Calculated properties

C14H10N4O4 (space group P-1), -0.8% uniaxial strain along [100] / PET-MAD-S 1.6+D3(BJ) (machine-learned potential) / average volume per atom 10.3 Å3/atom [observed: unstrained C14H10N4O4 (P-1): volume = 10.53 Å³/atom (298 K, diffraction)]